PET-OMAD-S (machine-learned potential) gives InAl$_2$N$_3$ (I$\bar{4}$m2) a direction-averaged lattice contribution to the thermal conductivity at 300 K of 84.36 W/m·K, a basal-plane (⊥ c) lattice thermal conductivity at T = 300 K of 102.8 W/m·K and an average κ$_L$ at 300 K (isotopically pure) of 84.84 W/m·K.

PET-OMAD-S (machine-learned potential) gives TiSiC$_2$ (P3m1) (under uniaxial strain of -2% in the [0001] direction) a direction-averaged lattice contribution to the thermal conductivity at 300 K of 62.62 W/m·K, a basal-plane (⊥ c) lattice thermal conductivity at T = 300 K of 75.35 W/m·K, a phonon thermal conductivity along the c-axis at 300 K of 37.17 W/m·K and an average κ$_L$ at 300 K (isotopically pure) of 65.81 W/m·K.

PBEsol gives B3 beryllium telluride a direction-averaged lattice contribution to the thermal conductivity at 300 K of 86.23 W/m·K and an average κ$_L$ at 300 K (isotopically pure) of 178.3 W/m·K.

In the lab, BN (F-43m) shows a thermal conductivity of 6 W/(cm K) (cubic, polycrystal). PBEsol gives BN (F-43m) a direction-averaged lattice contribution to the thermal conductivity at 300 K of 887.7 W/m·K and an average κ$_L$ at 300 K (isotopically pure) of 1866 W/m·K.

PET-OMAD-S+D3(BJ) (machine-learned potential) predicts that antifluorite potassium selenide (at 1 GPa) has a direction-averaged lattice contribution to the thermal conductivity at 300 K of 4.409 W/m·K and an average κ$_L$ at 300 K (isotopically pure) of 4.462 W/m·K.

In experiments on CaF2 (Fm-3m), the thermal conductivity is 10 W/(m K) (300 K). PET-OMat-S (machine-learned potential) gives CaF$_2$ (calcium fluoride) (Fm$\bar{3}$m) a direction-averaged lattice contribution to the thermal conductivity at 300 K of 6.915 W/m·K and an average κ$_L$ at 300 K (isotopically pure) of 6.940 W/m·K.

In experiments on BAs (F-43m) at ambient pressure, the thermal conductivity is 1200 W/(m K) (300 K). PBEsol predicts that cubic boron arsenide (F$\bar{4}$3m) (at 6 GPa) has a direction-averaged lattice contribution to the thermal conductivity at 300 K of 1217 W/m·K and an average κ$_L$ at 300 K (isotopically pure) of 1388 W/m·K.

PET-MAD-S 1.6 (machine-learned potential) predicts that hexagonal lanthanum oxide (P$\bar{3}$m1) (under uniaxial strain of -1% in the [11$\bar{2}$0] direction) has a direction-averaged lattice contribution to the thermal conductivity at 300 K of 3.044 W/m·K, a basal-plane (⊥ c) lattice thermal conductivity at T = 300 K of 3.227 W/m·K, a phonon thermal conductivity along the c-axis at 300 K of 2.679 W/m·K and an average κ$_L$ at 300 K (isotopically pure) of 3.045 W/m·K.

Experimentally, KTaO3 (Pm-3m) at ambient pressure has a thermal conductivity of 13.1 W/(m K) (300 K). PET-OMat-S (machine-learned potential) gives KTaO$_3$ (potassium tantalate) (Pm$\bar{3}$m) (at 20 GPa) a direction-averaged lattice contribution to the thermal conductivity at 300 K of 18.71 W/m·K and an average κ$_L$ at 300 K (isotopically pure) of 18.79 W/m·K.

PET-OMat-S (machine-learned potential) predicts that BaMg2Sb2 (P-3m1) has a direction-averaged lattice contribution to the thermal conductivity at 300 K of 4.470 W/m·K, a basal-plane (⊥ c) lattice thermal conductivity at T = 300 K of 4.486 W/m·K, a phonon thermal conductivity along the c-axis at 300 K of 4.437 W/m·K and an average κ$_L$ at 300 K (isotopically pure) of 4.536 W/m·K.

In the lab, CdTe (F-43m) shows a thermal conductivity of 5.28 W/(m K) (295 K, photopyroelectric diffusivity and effusivity). PBEsol gives zinc-blende cadmium telluride a direction-averaged lattice contribution to the thermal conductivity at 300 K of 6.538 W/m·K and an average κ$_L$ at 300 K (isotopically pure) of 6.704 W/m·K.

PET-OMat-S (machine-learned potential) predicts that Li$_2$CuSb (F$\bar{4}$3m) (under uniaxial strain of -2% in the [111] direction) has a direction-averaged lattice contribution to the thermal conductivity at 300 K of 2.767 W/m·K, a basal-plane (⊥ c) lattice thermal conductivity at T = 300 K of 2.617 W/m·K, a phonon thermal conductivity along the c-axis at 300 K of 3.066 W/m·K and an average κ$_L$ at 300 K (isotopically pure) of 2.784 W/m·K.